How well do first-principles methods describe TiP-type HfAs?

### Lattice constant c
| source | value | notes |
|---|---|---|
| r²SCAN | 12.67 Å | calculated |
| GGA-PBEsol | 12.66 Å | calculated |
| experiment | 12.68 Å | TiAs type, 298 K |
| experiment | 12.672 Å | powder X-ray diffraction |

### Lattice constant a
| source | value | notes |
|---|---|---|
| r²SCAN | 3.787 Å | calculated |
| GGA-PBEsol | 3.757 Å | calculated |
| experiment | 3.765 Å | TiAs type, 298 K |
| experiment | 3.765 Å | powder X-ray diffraction |